Calculated properties

Co3Al2Ge2 (space group Immm), +1% biaxial strain in the (100) plane by r²SCAN (remark: without LO-TO splitting) → maximum zone-center phonon frequency (no LO-TO splitting) 374 cm-1
Sc2RhPd (space group P4/mmm) by HSE (remark: without LO-TO splitting) → maximum zone-center phonon frequency (no LO-TO splitting) 303 cm-1
Cs2AgBr (space group R3m) by r²SCAN (remark: without LO-TO splitting) → maximum zone-center phonon frequency (no LO-TO splitting) 78 cm-1
HfNbMo2N4 (space group P2/m) by PET-MAD-S 1.6 (machine-learned potential) (remark: without LO-TO splitting) → maximum zone-center phonon frequency (no LO-TO splitting) 558 cm-1
CaPdGa2Pb (space group I4mm) by optB88-vdW (remark: without LO-TO splitting) → maximum zone-center phonon frequency (no LO-TO splitting) 177 cm-1
PtPd2Cu (space group Cmmm) by HSE (remark: without LO-TO splitting) → maximum zone-center phonon frequency (no LO-TO splitting) 242 cm-1
ZrSe (space group P4/nmm), on the lattice of ZrS by GGA-PBEsol (remark: without LO-TO splitting) → maximum zone-center phonon frequency (no LO-TO splitting) 277 cm-1
In4As2PSb (space group I-4) by PET-MAD-S 1.6 (machine-learned potential) (remark: without LO-TO splitting) → maximum zone-center phonon frequency (no LO-TO splitting) 291 cm-1
AlAsSiSe (space group P3m1), +2% uniaxial strain along [11-20] by optB88-vdW (remark: without LO-TO splitting) → maximum zone-center phonon frequency (no LO-TO splitting) 486 cm-1
Cd7Sn3 (space group C2/m) by r²SCAN (remark: without LO-TO splitting) → maximum zone-center phonon frequency (no LO-TO splitting) 110 cm-1
metacinnabar (mercuric sulfide), +3.6% shear strain between [110] and [001] by r²SCAN (remark: without LO-TO splitting) → maximum zone-center phonon frequency (no LO-TO splitting) 160 cm-1 [experiment: HgS (F-43m): highest zone-centre phonon = 177 cm⁻¹ (film, optical spectra)]
CdZn3Se3Te (space group Cm), +3% uniaxial strain along [001], other dimensions held by GGA-PBEsol (remark: without LO-TO splitting) → maximum zone-center phonon frequency (no LO-TO splitting) 195 cm-1
KHg2BSe2S2 (space group Pmn21) by SevenNet-l3i5 (machine-learned potential) (remark: without LO-TO splitting) → maximum zone-center phonon frequency (no LO-TO splitting) 592 cm-1
KLi2PS4 (space group I-42m) by SevenNet-0 (machine-learned potential) (remark: without LO-TO splitting) → maximum zone-center phonon frequency (no LO-TO splitting) 443 cm-1
rock-salt hafnium monocarbide (space group Fm-3m), +3% biaxial strain in the (111) plane, other dimensions held by r²SCAN (remark: without LO-TO splitting) → maximum zone-center phonon frequency (no LO-TO splitting) 368 cm-1
Sc2AuIn (space group P4/mmm), at 1 GPa by GGA-PBEsol (remark: without LO-TO splitting) → maximum zone-center phonon frequency (no LO-TO splitting) 234 cm-1
Rh2Cu3 (space group R-3m), +1% biaxial strain in the (0001) plane by GGA-PBEsol (remark: without LO-TO splitting) → maximum zone-center phonon frequency (no LO-TO splitting) 259 cm-1
D022 tantalum trialuminide, +2.25% shear strain between [100] and [001] by HSE (remark: without LO-TO splitting) → maximum zone-center phonon frequency (no LO-TO splitting) 365 cm-1
Au2CdSiSe3Te (space group Cm) by PET-OMat-S (machine-learned potential) (remark: without LO-TO splitting) → maximum zone-center phonon frequency (no LO-TO splitting) 372 cm-1
La8AgAuAl2 (space group I4/mmm) by GGA-PBEsol (remark: without LO-TO splitting) → maximum zone-center phonon frequency (no LO-TO splitting) 225 cm-1
Y2SiMoO8 (space group I-4), on the lattice of Y2GeMoO8 by GGA-PBEsol (remark: without LO-TO splitting) → maximum zone-center phonon frequency (no LO-TO splitting) 861 cm-1
rock-salt indium(III) arsenide (space group Fm-3m), -4.5% uniaxial strain along [110] by PET-MAD-S 1.6 (machine-learned potential) (remark: without LO-TO splitting) → maximum zone-center phonon frequency (no LO-TO splitting) 132 cm-1 [experiment: unstrained InAs (zincblende, F-43m): highest zone-centre phonon = 217.4 cm⁻¹ (300 K, polarized micro-Raman)]
Ni2AuPb (space group P4/mmm) by HSE12s (remark: without LO-TO splitting) → maximum zone-center phonon frequency (no LO-TO splitting) 187 cm-1
Y6BiO12 (space group R-3), -4.5% biaxial strain in the (11-20) plane, other dimensions held by r²SCAN (remark: without LO-TO splitting) → maximum zone-center phonon frequency (no LO-TO splitting) 725 cm-1